Simulation summary

[HSE03] ordered AlP₀.₅Sb₀.₅ (No. 160): computed energy gap = 0.9 eV
[HSE06@PBE] GeSn5N8 (Pm): computed energy gap = 1.2 eV
[PBEsol] Ru₂NiSi₆ (No. 71): computed energy gap = 0.0 eV
[HSE06@PBE] high-temperature clinoenstatite (MgSiO3) (C2/c), (001) surface, 7.4 Å film: computed energy gap = 4.9 eV; vs measured: bulk MgSiO3 (enstatite, Pbca): band gap = 8.8 eV (300 K, normal-incidence specular reflectance)
[HSE06] gallium sesquisulfide (Ga₂S₃) (No. 44), (100) slab, d_slab = 3.6 Å: computed energy gap = 3.8 eV; vs measured: bulk Ga2S3 (α): band gap = 3.42 eV (77 K, transmission and reflectivity)
[PBE] TaCu (No. 187): computed energy gap = 0.0 eV
[HSE06] beta-silicon nitride: computed energy gap = 5.7 eV; vs measured: Si3N4 (amorphous): band gap = 5.0 eV (approximate value)
[HSE06@PBE] GaS, sheet: computed energy gap = 3.2 eV
[r2SCAN] lithium zirconium nitride (Li₂ZrN₂) (No. 164), (10-11) slab, d_slab = 10.0 Å: computed energy gap = 1.6 eV
[LDA] vacancy-ordered double perovskite rubidium hexabromostannate: computed energy gap = 1.1 eV
[HSE06@PBE] Cd₃STe₂ (No. 119), (100) slab, d_slab = 6.8 Å: computed energy gap = 1.9 eV
[r2SCAN+D3(BJ)] ordered In₀.₆Al₀.₄Sb (No. 8): computed energy gap = 0.7 eV
[r2SCAN+D3(BJ)] In2GaAlN4 (P3m1): computed energy gap = 0.9 eV
[HSE06@PBE] PbCdTe₂ (No. 160), ultrathin sheet, 1-layer slab: computed energy gap = 1.6 eV
[HSE03] chalcopyrite CuInSe2 (I-42d), (110) surface, 10.2 Å film: computed energy gap = 1.3 eV; vs measured: bulk CuInSe2 (chalcopyrite, I-42d): band gap = 1.04 eV (300 K)
[PBE] AgO₄I (No. 121), (110) slab, d_slab = 14.7 Å (remark: doubtful): computed energy gap = 0.2 eV; vs measured: bulk AgO4I (I41/a): optical gap = 1.69 eV (powder, direct, UV-vis diffuse reflectance)
[HSE06@PBE] ordered In₀.₅Al₀.₅P₀.₅As₀.₅ (No. 160), (11-20) slab, d_slab = 4.1 Å: computed energy gap = 2.6 eV
[PBE0@PBE] wurtzite gallium(III) phosphide: computed energy gap = 2.7 eV; vs measured: GaP (P63mc): band gap = 2.19 eV (nanostructure, film, 10 K, photoluminescence excitation)
[PBE+D3(BJ)] Al₃PAsSb (No. 44), (010) slab, d_slab = 8.2 Å: computed energy gap = 0.7 eV
[r2SCAN] Al₂Pd₃ (No. 139), (110) slab, d_slab = 6.5 Å: computed energy gap = 0.0 eV
[HSE06@PBE] SnSi₂Ge₃ (No. 119), (100) slab, slab thickness 8.1 Å, H-passivated: computed energy gap = 1.5 eV
[PBE0@PBE] Ge₅Si (No. 44): computed energy gap = 1.5 eV
[HSE06] W3MoS8 (Cm): computed energy gap = 1.4 eV; vs measured: Mo0.25W0.75S2 (alloy, P63/mmc): band gap = 2.27 eV (1 layer, 300 K, scanning tunnelling spectroscopy)
[HSE06@PBE] ordered BiSbSe₁.₇₅S₀.₂₅Te, ultrathin sheet: computed energy gap = 1.4 eV